{"formula": "barium iron fluoride (BaFeF4)", "sg": "Cmc21", "xc": "DFT (r2SCAN)", "magnetic moment [μ_B/atom]": 0.00}
{"formula": "scandium titanium oxide (ScTiO)", "sg": "P4/nmm", "xc": "r2SCAN+rVV10", "bulk modulus K [GPa]": 152}
{"formula": "Mn3Ge5Br16", "sg": "C2/m", "xc": "hybrid DFT (HSE06)", "volume per atom [Å3/atom]": 32.9}
{"formula": "Ni8Zn8CSb8", "sg": "Imm2", "case": "no spin", "xc": "DFT (r2SCAN)", "volume per atom [Å3/atom]": 16.8}
{"formula": "tetragonal LaBiOS2", "xc": "hybrid DFT (HSE06)", "calculated E_g^dir [eV]": 1.24, "bandgap calculated with spin–orbit coupling (SOC) [eV]": 0.67, "experiment": "band gap = 1.0 eV (tetragonal layered, CeOBiS2 type, powder, diffuse reflectance), band gap = 1.1 eV (layered BiS2-type, ceramic, 300 K, ultraviolet photoemission)"}
{"formula": "SrCu4Al6 intermetallic", "sg": "P-6m2", "xc": "DFT (r2SCAN)", "volume per atom [Å3/atom]": 16.0}
{"formula": "Cu2Ga2SeS3", "sg": "C2", "case": "(11-1) face", "xc": "r2SCAN+rVV10", "specific surface energy [J/m2]": 0.66}
{"formula": "praseodymium indate", "sg": "Pnma", "xc": "hybrid DFT (HSE06)", "remark": "4f levels left out", "calculated E_g^dir [eV]": 4.28, "bandgap calculated with spin–orbit coupling (SOC) [eV]": 4.28}
{"formula": "Ca2Ni9Ga intermetallic", "sg": "Cmmm", "case": "(132) face", "xc": "DFT (r2SCAN)", "specific surface energy [J/m2]": 1.72}
{"formula": "Sr8As5Br", "sg": "I-4", "case": "neutral strontium vacancy", "xc": "r2SCAN+rVV10", "ΔM_tot per vacancy [μ_B]": 1.09}
{"formula": "Sc5AsSe4", "sg": "Immm", "xc": "DFT (r2SCAN)", "elongation of the Wulff polyhedron": 1.01, "equilibrium crystal shape (ECS) flatness": 1, "weighted surface energy of the Wulff shape [J/m2]": 0.536, "formation energy of a 5 nm nanoparticle [eV atom⁻¹]": -1.687, "sphericity Ψ of the equilibrium particle shape": 0.81}
{"formula": "yavapaiite-type BaZr(PO4)2", "xc": "hybrid DFT (HSE06)", "calculated E_g^dir [eV]": 6.22}